First-principles data

orthorhombic MoAg (Cmmm, orthorhombic) was studied in PET-OMAD-S (machine-learned potential), where its lowest optical phonon at the zone centre (negative if imaginary) equals 58.10 cm⁻¹.
Co2NiSi6 (P-3m1) was studied in PBE (remark: doubtful: it includes the strain energy of another functional's geometry), where its formation energy equals -0.4 eV/atom.
PdNiGe2 (Pmn21) (+4.5% uniaxial strain along [001]) was studied in PBEsol, where its longest distance from Ni to its first shell of neighbours equals 2.951 Å and its mean transverse strain equals -1.582 %.
Within r²SCAN, rock-salt TaC (Fm-3m) is found to have a density of states within about 0.2 eV of the Fermi level of 0.320 states/eV per atom and a mean Fermi velocity of 9.402 10⁵ m/s.
monoclinic HfZrCN (P2/m, monoclinic) (under uniaxial strain of -0.5% in the [001] direction) was studied in optB86b-vdW, where its density of states within about 0.2 eV of the Fermi level equals 0.255 states/eV per atom, its energy relative to the unstrained cell equals 0.504 meV/atom and its uniaxial stress, positive in tension equals -2.228 GPa.
Within r²SCAN, rhombohedral Rb4STe (R-3m, rhombohedral) is found to have a volume of 45 Å³/atom.
Within RPBE, FeNiSi2O6 (R-3) is found to have a calculated band gap of 0.0 eV.
Within PBEsol, rhombohedral LiAgH2 (R-3m, rhombohedral) is found to have an elastic Debye temperature of 310.7 K.
Within LDA, trigonal CdZnSSe (P3m1, trigonal) (in the unit cell of MgZnSSe) is found to have a lowest optical phonon at the zone centre (negative if imaginary) of 21.53 cm⁻¹.
trigonal AlBN2 (P3m1, trigonal) (biaxial ε∥ = -2.4%, (0001) plane) was studied in WC, where its volume equals 8 Å³/atom.
zinc-blende SiGe was studied in PBE, where its formation energy equals 0.0 eV/atom.
rhombohedral Zr3Ge3N8 (R3, rhombohedral) (biaxial ε∥ = -1%, (0001) plane) was studied in r²SCAN, where its lattice constant a equals 9.408 Å, its lattice constant c equals 6.903 Å, its density equals 5.683 g/cm³, its mean distance to the nearest neighbour equals 1.891 Å, its shortest distance from Zr to its first shell of neighbours equals 2.009 Å and its longest distance from Zr to its first shell of neighbours equals 2.211 Å.
monoclinic Na3Mn2PdO6 (C2/m, monoclinic) was studied in PBE+U, where its formation energy equals -1.7 eV/atom.
Within HSE06@PBE, orthorhombic CsSnI2Br (Imma, orthorhombic) (C2/m ordering) is found to have a calculated band gap of 0.5 eV. Measurements on CsSnI2Br (phase not stated) find an optical gap of 1.37 eV (Tauc plot).
Within MACE-MPA-0 (machine-learned potential), rhombohedral YLuSbBi (R3m, rhombohedral) is found to have a shear modulus (Hill average) of 32.09 GPa, a Young's modulus (Hill average) of 80.92 GPa, an elastic constant C11 of 96.98 GPa, an elastic constant C12 of 31.25 GPa, an elastic constant C13 of 41.76 GPa and an elastic constant C33 of 84.46 GPa.
Within PBE, trigonal Mo2ZrN3 (P-3m1, trigonal) (biaxial ε∥ = +1%, (0001) plane) is found to have a strain normal to the (0001) plane of -0.701 %.
tetragonal La2NiGeO6 (P4/mmm, tetragonal) was studied in PET-OMat-S (machine-learned potential), where its volume equals 12 Å³/atom.
Li3V3S5Se (Cm) (+1.5% biaxial strain in the (001) plane, other dimensions held) was studied in PBEsol, where its calculated band gap equals 0.0 eV.
Within LDA, tetragonal Ba2RuTaO6 (P4/mmm, tetragonal) is found to have a density of states within about 0.2 eV of the Fermi level of 0.361 states/eV per atom, a spin polarisation near the Fermi level of -14.96 % and a largest spin moment on one atom of 0.580 μB.
tetragonal Pb2BiVO6 (P4/mmm, tetragonal) was studied in PET-OMat-S (machine-learned potential) (remark: not the ground state), where its volume equals 15 Å³/atom. In experiments on Pb2BiVO6 (Pc), the volume is 16.36 Å³/atom (diffraction).
Within MACE-MPA-0 (machine-learned potential), tetragonal HfZr2VN4 (P4mm, tetragonal) is found to have a bulk modulus of 249 GPa.
Within PBE, Bi3TaO7 (P-1) is found to have an electron effective mass of 1.36 m_e.
Within SevenNet-l3i5 (machine-learned potential), orthorhombic CoPtB2 (Amm2, orthorhombic) is found to have a formation energy of 0.0 eV/atom.
orthorhombic YReOs2Si2 (Cmmm, orthorhombic) (at 6 gigapascals) was studied in PBE, where its longest distance from Os to its first shell of neighbours equals 2.758 Å and its change in volume equals -2.609 %.
Ga2PSb (R3m) (-2% biaxial strain in the (0001) plane) was studied in revTPSS, where its volume equals 24 Å³/atom.
Ni3S4 (Fd-3m) was studied in r²SCAN, where its density of states within about 0.4 eV of the Fermi level equals 0.583 states/eV per atom.
Within PBE, tetragonal Cs2PbSnI6 (P4/mmm, tetragonal) is found to have an electron effective mass of 0.15 m_e.
tetragonal Na2Si2O5 (P4/mmm, tetragonal) (biaxial ε∥ = -0.5%, (100) plane) was studied in HSEsol, where its calculated band gap equals 2.8 eV.
Within mBJ, tetragonal Na2Ba2H3F3 (P-4m2, tetragonal) (at 6 gigapascals) is found to have an electron effective mass of 1.04 m_e.
Within r²SCAN, K2NbVO6 (P4/mmm) is found to have a largest spin moment on one atom of 0.000 μB.
trigonal MgCu3S2Se2 (P3m1, trigonal) was studied in PET-OMAD-S (machine-learned potential) (remark: without LO-TO splitting), where its highest zone-center phonon equals 307 cm-1.
Ag2CuSb (Pmn21) was studied in PET-OMAD-S (machine-learned potential), where its volume equals 17 Å³/atom.